First-principles data

1. TiNbTaN<sub>3</sub> in Cm, #8: PET-OMAD-S (machine-learned potential) lowest q = 0 optical phonon frequency ν<sub>opt</sub> (minus sign if imaginary) 183.2 cm^-1
2. H in Pa-3, #205, external pressure of 1 GPa: vdW-DF (remark: without LO-TO splitting) highest Γ-point phonon frequency 4340 cm^-1 [lab value: H2 (P63/mmc) at ambient pressure: highest zone-centre phonon 4150 cm⁻¹ (coherent Raman spectroscopy of the Q1(0) vibron)]
3. D03 Fe<sub>3</sub>Ga, external pressure of 4 GPa: rMS-RPBEl mean atomic volume 12 Å3/atom [lab value: Fe3Ga (Pm-3m) at ambient pressure: volume 12.45 Å³/atom (diffraction)]
4. PbHfO3 in R3m, at 15 GPa: PET-MAD-S 1.6 (machine-learned potential) mean atomic volume 13 Å3/atom [lab value: PbHfO3 (Pbam) at ambient pressure: volume 14.12 Å³/atom (diffraction)]
5. AgTeF<sub>6</sub> in Fm-3m, #225, +2.4% equibiaxial strain in (111), other strain components zero: MS-B86bl electronic density of states near the Fermi level (within about 0.2 eV) 0.213 states/eV per atom, strain energy E<sub>s</sub> 2.670 meV/atom, mean in-plane normal stress in the tension-positive convention 1.237 GPa
6. Ca<sub>3</sub>GaO in Pm-3m, #221, (001) biaxial strain, ε = -0.8%: HSEsol electronic density of states near the Fermi level (within about 0.2 eV) 0.525 states/eV per atom
7. ordered Ga<sub>0.25</sub>Al<sub>0.75</sub>N in P3m1, #156, uniaxial strain ε = +2.4% along [0001]: r²SCAN average Poisson strain -0.419 %
8. ordered Hg<sub>0.25</sub>Cd<sub>0.75</sub>S in P-4m2, #115, cell parameters taken from HgZn<sub>3</sub>S<sub>4</sub>: HSE06@PBE computed energy band gap 1.9 eV
9. orthorhombic LaYO<sub>3</sub> in Pnma, #62, (001) biaxial strain, ε = -2.4%: PET-OMAD-S (machine-learned potential) strain energy E<sub>s</sub> 11.37 meV/atom, mean in-plane normal stress in the tension-positive convention -5.224 GPa
10. PrMn<sub>2</sub>Ge<sub>2</sub> in I4/mmm, #139: PBEsol+SOC computed energy band gap 0.0 eV
11. WZr<sub>2</sub>TiN<sub>2</sub> in Amm2, #38: GGA-PBEsol electronic density of states near the Fermi level (within about 0.2 eV) 0.573 states/eV per atom, unscreened plasma energy averaged over polarisation directions 3.445 eV, ρ<sub>0λ</sub> averaged over transport directions 14.35 10⁻¹⁶ Ω m²
12. Sr4Sb2O in I4mm: r²SCAN Debye temperature from elastic constants 257.6 K